Q: What does PBEsol give for tungsten triselenide in P4/mbm?
A: The theoretical direct band gap is 0.620 eV.

Q: What does HSE06@PBE give for K2Sn2Se5 in C2/c (at 1.5 GPa)?
A: The theoretical direct band gap is 1.784 eV.

Experimentally, In0.5Al0.5P (zincblende random alloy, F-43m) has a smallest direct gap of 2.6 eV (film, low-temperature optical absorption).
Q: What does PBE+D3(BJ) give for ordered In₀.₅Al₀.₅P in P3m1?
A: The theoretical direct band gap is 1.621 eV.

Q: What does PBE+D3(BJ) give for ordered Ge₀.₂₅Si₀.₇₅O₂ in C2 (+2.4% axial strain along [010] at fixed cross-section)?
A: The theoretical direct band gap is 4.814 eV.

Q: What does HSE06@PBE give for Rb₂Li₂TeSe₃ in P3m1 (at a pressure of 0.5 GPa)?
A: The theoretical direct band gap is 1.446 eV.

Task: estimate the PBE result for ordered Zr₀.₇₅Ti₀.₂₅S₂ in I-42m.
Answer: theoretical direct band gap 0.764 eV

In the lab, RuSi (P213) shows a band gap of 0.31 eV (activated resistivity).
Q: What does PBE0 give for B20 ruthenium monosilicide (remark: doubtful: the step to a band edge, which was taken from another method's bands, may not hold here)?
A: The theoretical direct band gap is 1.419 eV.

Q: What does PBEsol0 give for ZrHfO4 in P-4m2?
A: The theoretical direct band gap is 6.792 eV.

Task: estimate the PBE result for HfSnO4 in P-4m2.
Answer: theoretical direct band gap 1.914 eV

Task: estimate the optB88-vdW result for SnPBr in P3m1.
Answer: theoretical direct band gap 1.002 eV

Measurements on unstrained Si3N4 (P31c) find an optical gap of 5.6 eV (powder, diffuse reflectance edge).
Task: estimate the PBEsol result for α-silicon nitride in P31c (-2.25% biaxial strain parallel to (0001), zero out-of-plane strain).
Answer: theoretical direct band gap 4.893 eV

Experiment gives Mo0.25W0.75S2 (alloy, P63/mmc) an optical gap of 1.9 eV (1 layer, reflectance contrast at room temperature).
Task: estimate the r2SCAN+rVV10 result for W3MoS8 in P-6m2.
Answer: theoretical direct band gap 1.621 eV